First-principles data

Formula	Symmetry	lab value	Functional	Remark	Calculated band gap [eV]
NbSeO4	P1, No. 1	-	r2SCAN+rVV10	-	0.59
Na2AlIO6	Fm-3m, No. 225	-	r2SCAN+rVV10	-	1.40
chalcopyrite lithium gallium telluride	-	band gap 2.31 eV (chalcopyrite)	an optimally tuned hybrid with spin-orbit coupling	-	2.68
triphosphorus pentanitride (P3N5)	P21/c, No. 14	P3N5 (amorphous): optical gap 5.1 eV (film, approximate value)	HSE06 hybrid DFT	-	4.85
CuFeRh2O5	P-6m2, No. 187	-	r2SCAN+U	-	0.59
KGaTe2	I-42d, No. 122	-	HSE06 hybrid DFT	-	2.20
millerite (nickel(II) sulfide)	R3m, No. 160	NiS (hexagonal NiAs-type, low-temperature phase, P63/mmc): band gap 0.15 eV (single crystal, optical reflectivity)	r2SCAN+rVV10	-	0.00
Bi2Se3	Fd-3m	Bi2Se3 (tetradymite, R-3m): band gap 0.27 eV (298 K)	r2SCAN+D4	-	0.80
PtSnO	P21/c, No. 14	-	r2SCAN+rVV10	-	0.00
Sr5Ca2Hf7(BO3)14	R3, No. 146	-	PBE0	-	7.82
ZrAs2Se5	C2/m, No. 12	-	r2SCAN+rVV10	-	0.38
In2SnO2	Pbcm	-	r2SCAN+rVV10	-	0.39
aluminium phosphate (AlPO4)	Imma, No. 74	AlPO4 (phase not stated): optical gap 8.1 eV	HSE06 hybrid DFT	-	7.19
Ni2Sc2O5	P-1, No. 2	-	r2SCAN+U	-	3.14
Ti4Cr2AlSn	Pmmm, No. 47	-	r2SCAN meta-GGA	-	0.00
MnCo3H	I4mm, No. 107	-	r2SCAN meta-GGA	-	0.00
ScZn2Ge3	P3m1, No. 156	-	r2SCAN meta-GGA	-	0.00
Sr2HfS4	P21/c, No. 14	-	HSE06 hybrid DFT	-	2.42
Al3Sn2F17	C2/m, No. 12	-	HSE06 hybrid DFT	-	6.15
BaMgS2	I-42d	-	r2SCANh	-	3.94
HoFe4Al8	I4/mmm	-	r2SCAN meta-GGA	4f levels left out	0.00
Er2Al3N5	Pmn21, No. 31	-	r2SCAN meta-GGA	4f levels left out	0.51
Y2MgO4	Cmc21, No. 36	-	r2SCAN meta-GGA	-	3.78
Sc3HO2S2	P3m1, No. 156	-	HSE06 hybrid DFT	-	2.96